WSTe, two-dimensional (2D) nanosheet, two layers, turned 180°, S over W by r2SCAN (remark: doubtful) -> conduction band minimum below the vacuum level 3.06 eV
Al2Ga2P3As (Pm), 2 + 2 superlattice by PBE -> electron effective mass 0.33 m0
MoTeSe (P63mc) by PBE -> mh* (harmonic average over directions) 1.053 m0
SnS2, sheet, two layers, parallel, S over Sn by PBE+D3(BJ) -> a 3.666 angstrom, average nearest-neighbor distance 2.583 angstrom, height difference Δz between the highest and lowest atoms 8.905 angstrom, spacing d between monolayer centers in the bilayer 5.942 angstrom
Ag (No. 12) by EAM (force field) -> V/N 17.1 Å^3/atom; vs experimental value: Ag (Fm-3m): volume 17.06 Å³/atom (diffraction)
WSeTe, two-dimensional (2D) nanosheet by rev-vdW-DF2 (remark: doubtful) -> conduction band minimum below the vacuum level 3.40 eV
NbS₂, two-dimensional (2D) nanosheet, two layers, turned 180°, S over a hollow by PBE+D3(BJ) -> a 3.304 angstrom, average nearest-neighbor distance 2.466 angstrom, height difference Δz between the highest and lowest atoms 8.950 angstrom, spacing d between monolayer centers in the bilayer 5.810 angstrom
InS, two-dimensional (2D) nanosheet, two layers, turned 180°, S over S by PBE+D3(BJ) -> interlayer binding energy of the bilayer 0.178 J m⁻²